Simulation summary

* barium magnesium zinc chloride BaMgZnCl6 (Pc): r2SCAN+rVV10 enthalpy of formation -2.18 eV per atom
* barium palladium arsenide Ba2Pd2As (Immm): r²SCAN enthalpy of formation -0.82 eV per atom
* Ca2SbBr (Fm-3m): GGA-PBEsol enthalpy of formation -1.28 eV per atom
* β-molybdenum disilicide (P6_222): r²SCAN enthalpy of formation -0.44 eV per atom; vs measured: MoSi2 (I4/mmm): formation enthalpy -132 kJ/mol (298 K, Knudsen effusion)
* ZnCu2GeO4 (Pc): r²SCAN enthalpy of formation -1.16 eV per atom
* lithium mercury oxide Li2HgO2 (I4/mmm): r2SCAN+rVV10 enthalpy of formation -1.39 eV per atom
* HfGeAs (P4/nmm): r²SCAN enthalpy of formation -0.71 eV per atom
* InCl (indium(I) chloride) (P6_3/mmc): r2SCAN+rVV10 enthalpy of formation -0.82 eV per atom; vs measured: InCl (cubic, P213): formation enthalpy -186.2 kJ/mol (298 K)
* lanthanum rhodium phosphide LaRhP (I4_1md): r²SCAN enthalpy of formation -1.40 eV per atom
* technetium arsenide Tc3As7 (Im-3m): r²SCAN enthalpy of formation -0.23 eV per atom
* BaPb3ZnF10 (Cm): r²SCAN enthalpy of formation -2.90 eV per atom
* KSiCN3 (Pca2_1): r²SCAN enthalpy of formation -0.70 eV per atom
* Cs2PdPt2S4 (Fddd): r2SCAN+rVV10 enthalpy of formation -0.89 eV per atom
* TiMoRu2P2 (P21/m): r²SCAN enthalpy of formation -0.85 eV per atom
* intermetallic Ni3CuAl4 (Im-3m): GGA-PBE enthalpy of formation -0.55 eV per atom
* sodium aluminum silicide NaAlSi (P4/nmm): GGA-PBE enthalpy of formation -0.10 eV per atom
* intermetallic HfOsPt2 (P-3m1): r²SCAN enthalpy of formation -0.80 eV per atom
* intermetallic HfIr2Pt (C2/m): r²SCAN enthalpy of formation -0.97 eV per atom
* rocksalt zinc sulphide (Fm-3m): r²SCAN enthalpy of formation -0.67 eV per atom; vs measured: ZnS (phase not stated): formation enthalpy -202.9 kJ/mol (298.16 K)
* rocksalt niobium monocarbide (Fm-3m): r2SCAN+rVV10 enthalpy of formation -0.67 eV per atom; vs measured: formation enthalpy -140 kJ/mol (NaCl-type)
* strontium cadmium iodide SrCd2I6 (P-31m): r2SCAN+rVV10 enthalpy of formation -1.10 eV per atom
* thallium actinium iodide TlAc2I2 (R-3m): rev-vdW-DF2 enthalpy of formation -0.98 eV per atom
* HgF2 (P-3m1): rev-vdW-DF2 enthalpy of formation -1.39 eV per atom; vs measured: HgF2 (Fm-3m): formation enthalpy -400 kJ/mol, or -1.38 eV/atom (298 K)
* MgMoO3 (C2/m): r²SCAN enthalpy of formation -2.36 eV per atom